Q: What does HSE06@PBE give for CaPdF6 (R-3) (under biaxial strain of -3% in the (0001) plane)?
A: The computed band gap is 4.48 eV.

Q: What does PET-OMat-S (machine-learned potential) give for SnGe2Si7 (R3m)?
A: The C44 is 44.04 GPa.

Q: What does PET-OMat-S (machine-learned potential) give for PbCdSSe (Pmm2)?
A: The polycrystalline shear modulus in the Voigt-Reuss-Hill approximation is 15.27 GPa and the Hill Young's modulus EH is 38.92 GPa.

Task: estimate the DFT (r2SCAN) result for Ga2NAs (P3m1) (-2.4% biaxial strain in the (0001) plane).
Answer: strain perpendicular to the (0001) plane 1.220 %

Q: What does WC give for TaNbP2 (Imm2) (under biaxial strain of +1% in the (100) plane)?
A: The energy difference ΔE with respect to the unstrained lattice is 3.287 meV per atom and the ⟨σ∥⟩ (tension positive) is 3.276 GPa.

Q: What does DFT (PBEsol) give for rock salt niobium carbide?
A: The C44 is 174.1 GPa, the ħω_p (directional average) is 7.591 eV, the product of resistivity and electron mean free path, averaged over directions is 7.058 10⁻¹⁶ Ω m², the polycrystalline Poisson's ratio ν (Hill average) is 0.227, the speed of sound (longitudinal, polycrystalline) is 8.770 km/s and the isotropic aggregate VS is 5.215 km/s.
Experimentally, it has a C44 of 150 GPa (rock salt, single crystal) and a Poisson's ratio of 0.22 (experiment of Brown et al. 1966).

Task: estimate the DFT (PBE) result for Zn2SnGeO6 (R3) (+2% biaxial strain in the (0001) plane, other dimensions held) (remark: doubtful).
Answer: energy difference ΔE with respect to the unstrained lattice 10.56 meV per atom

Q: What does DFT (LDA) give for VSnPtSe6 (P3m1)?
A: The total magnetic moment per atom is 0.14 Bohr magnetons per atom.

Task: estimate the DFT (PBEsol) result for Ru3Co (R-3m) (same cell size and shape as Ru3Rh).
Answer: average Fermi velocity 4.268 10⁵ m/s, spin polarization near the Fermi level -15.71 %, ħω_p (directional average) 7.875 eV, Drude plasma frequency for light polarized in the basal plane 8.334 eV, Drude plasma energy ħω_p along the c axis 6.864 eV and product of resistivity and electron mean free path, averaged over directions 4.531 10⁻¹⁶ Ω m²

Task: estimate the PBE+U result for KCoPbO4 (Pnma).
Answer: ΔHf -1.36 eV atom⁻¹

Q: What does PET-OMAD-S (machine-learned potential) give for Ti3NbSi2Ge2 (Pmmm)?
A: The ΔHf is -0.51 eV atom⁻¹.

Q: What does DFT (PBEsol) give for TiSeN2S (I-4m2) (same cell size and shape as HfSeN2S)?
A: The average nearest-neighbor distance is 2.129 Å and the avg. NN distance at the Ti site (4 neighbors) is 2.001 Å.

Q: What does revPBE+D3(BJ) give for a 2D slab of KSbSeTe?
A: The computed direct band gap is 0.571 eV.

Task: estimate the DFT (PBEsol) result for NiCu3Al3 (Cm).
Answer: average volume per atom 12.4 Å³/atom

Q: What does DFT (PBE) give for Sn3Si5 (P3m1)?
A: The average volume per atom is 25.6 Å³/atom.

Task: estimate the DFT (PBE) result for SnSi7C8 (R3m) (+1% biaxial strain in the (0001) plane).
Answer: cell parameter a 3.188 Å, c 62.08 Å, calculated density 3.750 g/cc, average nearest-neighbor distance 1.907 Å, d_min(Si–first shell) 1.852 Å and maximum distance from Si to its first-shell neighbors 1.943 Å